{"compound": "Cu₂InGaTe₄", "space_group": "I4̄, No. 82", "method": "DFT-PBEsol", "bulk modulus B0 [GPa]": 53}
{"compound": "LuTiRu₂", "space_group": "Fm3̄m, No. 225", "method": "DFT (LDA)", "volume per atom [A^3/atom]": 15}
{"compound": "α-CaF₂", "experiment": "shear modulus = 42.64 GPa (fluorite, single crystal, 293 K, Hill average from single-crystal constants, ultrasonic pulse), Young's modulus = 109.6 GPa (polycrystal, 298 K, Hill average computed from single-crystal elastic constants), C11 = 164.2 GPa (298 K, adiabatic), C12 = 44.8 GPa (single crystal)", "method": "DFT-PBEsol", "hole eff. mass (directional harmonic avg.) [m0]": 1.901, "GH [GPa]": 42.10, "Young's modulus (Voigt–Reuss–Hill average) [GPa]": 108.8, "C11 [GPa]": 166.0, "C12 [GPa]": 48.18}
{"compound": "HfMoCN", "space_group": "P3m1, No. 156", "method": "DFT-r2SCAN", "density of states N(E) averaged over approximately EF ± 0.2 eV [states/eV per atom]": 0.361, "mean carrier speed at the Fermi energy [10⁵ m/s]": 3.571, "isotropically averaged Drude plasma energy [eV]": 3.504, "ab-plane unscreened plasma frequency [eV]": 4.218, "bare c-axis plasma frequency ωp,c [eV]": 1.124, "(ρλ)_avg over directions [10⁻¹⁶ Ω m²]": 16.33}
{"compound": "LaRu₂Si₂", "space_group": "Fmmm, No. 69", "method": "DFT-PBEsol", "density of states N(E) averaged over approximately EF ± 0.4 eV [states/eV per atom]": 0.488, "GH [GPa]": 78.68, "Young's modulus (Voigt–Reuss–Hill average) [GPa]": 198.4, "VRH Poisson's ratio": 0.261, "vL (polycrystal) [km/s]": 5.655, "transverse wave speed cT in a polycrystalline solid [km/s]": 3.217}
{"compound": "AlNi", "space_group": "P3̄m1, No. 164", "experiment": "AlNi (Pm-3m): volume = 11.96 Å³/atom (diffraction)", "method": "DFT-PBEsol", "volume per atom [A^3/atom]": 13}
{"compound": "InGa2AlP4", "space_group": "P-4m2", "method": "GLLB-SC", "remark": "doubtful", "electron effective mass m* [m0]": 0.37}
{"compound": "thortveitite-type Sc₂Si₂O₇", "experiment": "volume = 11.47 Å³/atom (diffraction)", "method": "PET-OMAD-S (machine-learned potential)", "volume per atom [A^3/atom]": 11}